Simulation summary

PBEsol run on rock-salt CHf [Fm-3m], at a pressure of 8 GPa finished: lattice constant a = 4.560 Å, density = 13.35 g/cm³, mean distance to the nearest neighbour = 2.280 Å, shortest distance from C to its first shell of neighbours = 2.280 Å, longest distance from C to its first shell of neighbours = 2.280 Å, change in volume = -2.911 % [experiment: CHf (Fm-3m) at ambient pressure: a = 4.637 Å; CHf (cubic, Fm-3m) at ambient pressure: density = 12.7 g/cm³]
PBEsol run on rutile O2Os, at a pressure of 2.5 GPa finished: lattice constant a = 4.456 Å, lattice constant c = 3.189 Å, density = 11.66 g/cm³, mean distance to the nearest neighbour = 1.947 Å, shortest distance from Os to its first shell of neighbours = 1.947 Å, longest distance from Os to its first shell of neighbours = 1.998 Å [experiment: O2Os (tetragonal, P42/mnm) at ambient pressure: a = 4.51, c = 3.19 Å, density = 11.37 g/cm³ (294 K)]
PBEsol run on AlGa2Sb3 [I-4m2] finished: lattice constant a = 4.344 Å, lattice constant c = 18.34 Å, density = 5.102 g/cm³, mean distance to the nearest neighbour = 2.653 Å
PBEsol run on B1 ClNa finished: lattice constant a = 5.608 Å, density = 2.200 g/cm³, mean distance to the nearest neighbour = 2.804 Å, mean distance from Na to its 6 nearest neighbours = 2.804 Å [experiment: a = 5.628 Å (fcc), density = 2.164 g/cm³ (rock salt, 297 K)]
PBEsol run on cubic AsB, at a pressure of 16 GPa finished: lattice constant a = 4.621 Å, density = 5.770 g/cm³, mean distance to the nearest neighbour = 2.001 Å, shortest distance from As to its first shell of neighbours = 2.001 Å, longest distance from As to its first shell of neighbours = 2.001 Å, change in volume = -8.991 % [experiment: AsB (zincblende, F-43m) at ambient pressure: a = 4.78 Å (298 K), density = 5.22 g/cm³ (300 K)]
PBEsol run on GeRu2Si [Fm-3m] finished: lattice constant a = 5.910 Å, density = 9.745 g/cm³, mean distance to the nearest neighbour = 2.559 Å
PBEsol run on rock-salt RbI [Fm-3m], at 4 GPa finished: lattice constant a = 6.805 Å, density = 4.476 g/cm³, mean distance to the nearest neighbour = 3.403 Å, shortest distance from I to its first shell of neighbours = 3.403 Å, longest distance from I to its first shell of neighbours = 3.403 Å, change in volume = -18.97 % [experiment: RbI (NaCl type, Fm-3m) at ambient pressure: density = 3.55 g/cm³; RbI (rocksalt, Fm-3m) at ambient pressure: a = 7.32 Å]
r2SCAN run on Se4Tl3V [I-43m] finished: lattice constant a = 7.824 Å, density = 6.795 g/cm³, mean distance to the nearest neighbour = 2.624 Å
PBEsol run on rock-salt NaF [Fm-3m], -1% uniaxial strain along [111] finished: lattice constant a = 4.639 Å, density = 2.794 g/cm³, mean distance to the nearest neighbour = 2.319 Å, shortest distance from Na to its first shell of neighbours = 2.319 Å, longest distance from Na to its first shell of neighbours = 2.319 Å, mean transverse strain = 0.275 % [experiment: unstrained NaF (Fm-3m): a = 4.62 Å (298 K, x-ray diffraction); unstrained NaF (cubic, Fm-3m): density = 2.804 g/cm³ (single crystal, 300 K)]
PBEsol run on NiAs-type PdTe, -0.75% (0001) biaxial strain finished: lattice constant a = 4.128 Å, lattice constant c = 5.657 Å, density = 9.310 g/cm³, mean distance to the nearest neighbour = 2.771 Å, shortest distance from Te to its first shell of neighbours = 2.771 Å, longest distance from Te to its first shell of neighbours = 2.771 Å [experiment: unstrained PdTe (NiAs-type hexagonal, P63/mmc): a = 4.152, c = 5.671 Å (powder X-ray diffraction); unstrained PdTe (kotulskite, nickeline type, P63/mmc): density = 9.18 g/cm³]
r2SCAN run on galena (PbS) finished: lattice constant a = 5.975 Å, density = 7.451 g/cm³, mean distance to the nearest neighbour = 2.987 Å, shortest distance from S to its first shell of neighbours = 2.987 Å, longest distance from S to its first shell of neighbours = 2.987 Å [experiment: a = 5.929 Å (cubic), density = 7500 kg/m³ (cubic, 299 K)]
r2SCAN run on CNNbTa [Pmm2] finished: lattice constant a = 2.863 Å, lattice constant b = 3.007 Å, lattice constant c = 5.177 Å, density = 11.17 g/cm³, mean distance to the nearest neighbour = 2.241 Å